Simulation summary

AM05 predicts that NaKTe (space group F-43m) (remark: doubtful) has a harmonic mean of the directional hole effective masses of 1.139 mₑ.
HISS+SOC predicts that AuPdSn (space group Imm2) (remark: doubtful: it relaxed to a cell whose proportions differ from the given one's by over 8%) has a density of states within about 0.4 eV of the Fermi energy of 0.309 states/eV per atom.
DFT (r2SCAN) gives ordered GaP0.8Sb0.2 (space group I-4) a lowest optical phonon frequency at Γ (imaginary shown as negative) of 97.57 cm⁻¹, an average lattice thermal conductivity at 300 K of 38.43 W/m·K, an in-plane (⊥ c) lattice thermal conductivity at 300 K of 38.46 W/m·K, a κph ∥ c at 300 K of 38.35 W/m·K and an isotopically pure lattice thermal conductivity κ_pure at 300 K, averaged over x, y and z of 40.56 W/m·K.
vdW-DF-cx predicts that LaNi2Si (space group Pmmn) (remark: doubtful: it includes the strain energy of another functional's geometry) has a ΔHf of -0.65 eV/atom.
PET-OMat-S (machine-learned potential) predicts that ordered Cd0.2Zn0.8Te (space group P3m1) has a lowest optical phonon frequency at Γ (imaginary shown as negative) of 15.22 cm⁻¹.
In experiments on CaO2 (tetragonal, I4/mmm), the refractive index is 1.895 (at 589 nm). r2SCAN+D4 predicts that CaO2 (space group C2/c) has a lowest optical phonon frequency at Γ (imaginary shown as negative) of 171.0 cm⁻¹, an average high-frequency dielectric constant of 3.212 and a direction-averaged n(0) of 1.792.
DFT-PBEsol predicts that ZnSc2HfO6 (space group R-3) has a bulk modulus of 132 GPa.
DFT-PBEsol predicts that InSbSe2 (space group P4/mmm) has a c44 of 8.68 GPa, a Poisson's ratio (Hill) of 0.364, a vL (polycrystal) of 3.642 km/s, a shear sound speed (polycrystalline) of 1.684 km/s and a ΘD (elastic) of 192.4 K.
PET-OMat-S (machine-learned potential) gives FePdPt2 (space group P4/mmm) (+1.5% uniaxial strain along [110]) an average volume per atom of 14.9 Å^3/atom.
DFT-PBEsol predicts that MoN2 (space group P-6m2) (-2% (0001) biaxial strain) has an E_strain of 16.46 meV/atom and an average in-plane stress (σxx + σyy)/2 (tensile > 0) of -14.24 GPa.
r2SCAN+D3(BJ) predicts that 2H-TaS2 (-3% (0001) biaxial strain) has a density of states within about 0.2 eV of the Fermi energy of 0.702 states/eV per atom, an E_strain of 32.18 meV/atom and an average in-plane stress (σxx + σyy)/2 (tensile > 0) of -9.434 GPa.
DFT-PBEsol predicts that In2GaSb3 (space group I-4m2) has a ΔHf of -0.08 eV/atom.
hybrid DFT (HSE06) gives Y2Sc3AgSe8 (space group R3m) a calculated minimum direct band gap of 2.314 eV.
DFT (r2SCAN) gives Li2Na2STe (space group P4mm) a calculated E_gap of 1.83 eV.
hybrid DFT (HSE06) predicts that Y2SiMoO8 (space group I-4) has a ΔHf of -3.01 eV/atom.
hybrid DFT (HSE06) predicts that TiTaIn2 (space group P4/mmm) (remark: without LO-TO splitting) has a highest optical phonon frequency at Γ of 221 cm⁻¹.
PET-OMAD-S+D3(BJ) (machine-learned potential) gives Na2Bi2O2SSe (space group P4mm) (-1.5% strain applied along the [001] axis) an average volume per atom of 17.9 Å^3/atom.
mBJ gives Ba2AgO2F (space group R-3m) a calculated E_gap of 3.83 eV.
PBE0 gives Cs2Rb2OAt2 (space group I4/mmm) a calculated E_gap of 2.72 eV.
hybrid DFT (HSE06) predicts that HfSc3Ta4Ga4 (space group I4mm) (-1.5% strain applied along the [100] axis) has an average volume per atom of 19.1 Å^3/atom.
Experimentally, AgReO4 (I41/a) has a volume of 14.18 Å³/atom (297 K, diffraction). DFT (r2SCAN) gives AgReO4 (space group I-4) an average volume per atom of 28.4 Å^3/atom.
OFR2 gives TaMoRu3Ag3 (space group P-6m2) a density of states within about 0.2 eV of the Fermi energy of 0.818 states/eV per atom.
MS-B86bl gives NaGa4 (space group I4/mmm) a calculated E_gap of 0.00 eV.
mBEEF gives In3AlAs2P2 (space group P3m1) an average volume per atom of 25.7 Å^3/atom.
DFT (LDA) gives Ti6GeSi2 (space group P-62m) a density of states within about 0.2 eV of the Fermi energy of 0.611 states/eV per atom.
r2SCAN+D3(BJ) predicts that CsLi2SbBr6 (space group R-3) has a harmonic mean of the directional hole effective masses of 2.974 mₑ.
MACE-MPA-0 (machine-learned potential) gives Y2ZnGa (space group P4/mmm) (remark: without LO-TO splitting) a highest optical phonon frequency at Γ of 143 cm⁻¹.
DFT (r2SCAN) gives NbVB8 (space group C2/m) an avg. distance from V to its 12 NNs of 2.257 Å and an avg. distance from Nb to its 12 NNs of 2.300 Å.
optPBE-vdW predicts that Y4Te3Se5 (space group Fmm2) (remark: doubtful: the cell and its end members may not have kept one structure) has an YTe2–YSe2 mixing energy (P4/nmm endmembers as reference) of 31.47 meV/atom.
r2SCAN+rVV10 predicts that K2CoF2Br2 (space group C2/m) (+1% (001) biaxial strain) has a largest atomic spin magnetic moment of 2.556 μ_B, an E_strain of 0.709 meV/atom and an average in-plane stress (σxx + σyy)/2 (tensile > 0) of 0.513 GPa.
MACE-MPA-0 (machine-learned potential) predicts that Al3B2P3As2 (space group R3m) has an average volume per atom of 18.1 Å^3/atom.
hybrid DFT (HSE06) gives Cs4H4TeS3 (space group Cm) (remark: without LO-TO splitting) a highest optical phonon frequency at Γ of 4271 cm⁻¹.